Computed values

Formula  Space group  System  Functional  Remark  Result  experiment
C6H4Br2O2Se  Pc  at 1 GPa  r2SCAN+D3(BJ)  -  longest distance from O to its first shell of neighbours 1.446 Å; change in volume -6.756 %  -
HfSn$_3$O$_8$  #21  -  vdW-DF2  -  mean electron mass 0.26 m_e  -
Hf$_4$SiC$_3$  #194  -  PET-OMAD-S (machine-learned potential)  -  volume 13.8 Å³/atom  -
VSrSbO$_6$  #2  P$\bar{1}$ ordered phase, 67% dissimilar pairs  r2SCAN  doubtful: two programs disagree under PBEsol  extinction coefficient at 193 nm 1.075  -
Au$_3$AgGe  #15  -  HSE06  -  energy of formation 0.05 eV/atom  -
lithium nitridoferrate(II)  #71  -  SOGGA  doubtful: this method may have relaxed the cell to another structure than the given one  net moment 0.19 μB/atom  -
CoKO$_2$  #194  -  mBEEF  -  calculated smallest direct gap 2.261 eV  -
C16H10ZnN4O2  P-1  -1.2% uniaxial strain along [100]  r2SCAN+D3(BJ)  doubtful  mean electron mass 6.22 m_e  -
ordered W$_{0.75}$Mo$_{0.25}$O$_3$  #107  -  B3LYP  -  calculated band gap 1.83 eV  -
RaSrSTe  R3m  on the lattice of BaSrSTe  HSE06  -  mean distance to the nearest neighbour 3.181 Å; mean distance from the Ra site to its 6 nearest neighbours 3.365 Å  -
PbCuNd  #194  -  SevenNet-0 (machine-learned potential)  not the ground state; without LO-TO splitting  top optical phonon 156 cm-1  -
brannerite-type zinc metavanadate  -  (010) biaxial strain, ε = -1.5%  PBEsol  -  calculated band gap 2.04 eV  unstrained ZnV2O6 (C2/m): band gap 2.09 eV (powder, diffuse reflectance)
CuRh$_3$Cr$_2$  #123  -  LDA  -  density of states within about 0.2 eV of the Fermi level 0.987 states/eV per atom  -
CoMn  #166  -  GW (G₀W₀@PBEsol)  not the ground state; doubtful  density of states within about 0.2 eV of the Fermi level 1.714 states/eV per atom; mean Fermi velocity 2.934 10⁵ m/s  -
sodium antimonate  #63  -2% axial strain in the [010] direction  SevenNet-l3i5 (machine-learned potential)  -  energy relative to the unstrained cell 3.614 meV/atom; uniaxial stress, positive in tension -4.936 GPa  -
zinc tantalate  #5  (001) biaxial strain, ε = -2.4%  PBEsol  -  mean electron mass 0.94 m_e  -
CuGa2Te4  P-42m  -  MS2  doubtful: it includes the strain energy of another functional's geometry  energy of formation -0.21 eV/atom  -
Al$_2$Cu$_2$AgRh$_3$  #47  -  r2SCAN+SOC  -  volume 13.4 Å³/atom  -
Pt$_7$Ti  #139  (001) biaxial strain, ε = +0.5%  PBEsol  -  calculated band gap 0.00 eV  -
LiHg2InSe2S2  P-4  -1% biaxial strain in the (001) plane  mBEEF  -  hole mass (harmonic mean over directions) 0.377 m_e  -
Zr4NiIn  P4/mcc  at 6 GPa  AM05  -  density of states within about 0.4 eV of the Fermi level 1.272 states/eV per atom  -
GaHf$_4$V$_3$  #47  -  HSE06  -  net moment 1.00 μB/atom  -
Pt12CuNi2  I4/m  -  SevenNet-0 (machine-learned potential)  without LO-TO splitting  top optical phonon 165 cm-1  -
CoV$_{11}$  #71  +2.4% axial strain in the [001] direction  PET-OMat-S (machine-learned potential)  -  energy relative to the unstrained cell 1.134 meV/atom; uniaxial stress, positive in tension 1.242 GPa  -